* Hf₅PbSe₈ (C2/m, no. 12): r2SCAN+rVV10 volume 23 Å³ per atom
* Ta₃In₂ (R3̄m, no. 166), under 2 GPa pressure: DFT-LDA volume 18 Å³ per atom
* Hg₂Be₃Se₃Te₂ (Cm, no. 8): DFT (PBEsol) volume 23 Å³ per atom
* Mg3FeO4 (Cmmm): DFT (PBEsol) (remark: not the ground state) volume 9 Å³ per atom
* PbSiGe₂ (Amm2, no. 38): DFT (PBEsol) volume 26 Å³ per atom
* zinc-blende MgSe (F-43m), +3% biaxial strain in the (001) plane: DFT-LDA volume 26 Å³ per atom
* B2 RhTi (Pm3̄m, no. 221): DFT-LDA volume 14 Å³ per atom; vs experiment: RhTi (P4/mmm): volume = 14.95 Å³/atom (diffraction)
* post-perovskite MgSiO₃, (001) in-plane biaxial strain of -1%: PET-OMAD-S (machine-learned potential) volume 8 Å³ per atom; vs experiment: unstrained MgSiO3 (Pbca): volume = 10.40 Å³/atom (diffraction)
* Ti₃MoAl₂ (Cmmm, no. 65), (100) in-plane biaxial strain of -3%: DFT (PBEsol) volume 15 Å³ per atom
* Ni7PtAl4 (Pm): EAM (force field) (remark: doubtful: it relaxed to a cell whose proportions differ from the given one's by over 8%) volume 13 Å³ per atom
* Mg₂VO₃ (Immm, no. 71), -1% uniaxial deformation along [010]: PET-OMat-S+D3(BJ) (machine-learned potential) volume 10 Å³ per atom
* Na₂TlBr₃ (Immm, no. 71): PET-OMat-S (machine-learned potential) volume 32 Å³ per atom
* Zr₃Br₂Cl₄ (P3m1, no. 156): SevenNet-0+D3(BJ) (machine-learned potential) volume 23 Å³ per atom
* CdHg₃Zn₄Se₈ (P3m1, no. 156): Hartree-Fock volume 28 Å³ per atom
* SeO₂ (Pmc2₁, no. 26), (100) in-plane biaxial strain of +1.5%: rev-vdW-DF2 (remark: doubtful: it relaxed to a cell whose proportions differ from the given one's by over 8%) volume 15 Å³ per atom; vs experiment: unstrained SeO2 (P42/mbc): volume = 14.65 Å³/atom (173 K, diffraction)
* CaPdGa (P2₁/c, no. 14): MACE-MPA-0 (machine-learned potential) volume 21 Å³ per atom
* Ga₃BP₄ (I4̄2m, no. 121), under 3 GPa pressure: DFT (r2SCAN) volume 17 Å³ per atom
* Y4CoNi3Ga8 (Cm): r2SCAN+rVV10 volume 17 Å³ per atom
* CaFe2Si2 (I4/mmm), -3% uniaxial strain along [001]: hybrid DFT (HSE06) (remark: doubtful) volume 17 Å³ per atom
* BeSiAs₂ (Amm2, no. 38): PET-OMat-S (machine-learned potential) volume 19 Å³ per atom
* Cd₂Zn₄STe₂Se₃ (Cm, no. 8), (001) in-plane biaxial strain of -3%: hybrid DFT (HSE06) volume 25 Å³ per atom
* TaNb₂Mo₂W₆ (Cm, no. 8), (100) in-plane biaxial strain of -3%: DFT (PBEsol) volume 16 Å³ per atom
* HfPdSb (P6̄2m, no. 189): DFT (PBEsol) volume 19 Å³ per atom
* CrRu₂Ir₆ (C2/m, no. 12), (001) in-plane biaxial strain of +0.8%: DFT (PBEsol) volume 14 Å³ per atom
* SrAuAs (P-6m2), at 2 GPa: DFT (PBEsol) volume 23 Å³ per atom
* P₂O₃ (R3m, no. 160): HSE06+D3 volume 17 Å³ per atom; vs experiment: P2O3 (P21/m): volume = 16.60 Å³/atom (diffraction)
* Pt2Pd5 (C2/m): DFT (PBEsol) volume 15 Å³ per atom
* Fe₂Pt₃Cu₂ (C2/m, no. 12): hybrid DFT (HSE06) volume 14 Å³ per atom
* CsMg₄SbAs₂ (P4/mmm, no. 123), (100) in-plane biaxial strain of +1%: PET-OMat-S (machine-learned potential) volume 30 Å³ per atom
* zircon GdVO₄, (100) in-plane biaxial strain of -1.5%: DFT (PBEsol) volume 13 Å³ per atom; vs experiment: unstrained GdVO4 (I41/amd): volume = 13.63 Å³/atom (diffraction)
* Hf₅Zn₂Al (I4/mmm, no. 139): BEEF-vdW volume 19 Å³ per atom
* ZnCrSi₄O₁₀ (P4/ncc, no. 130): HISS volume 12 Å³ per atom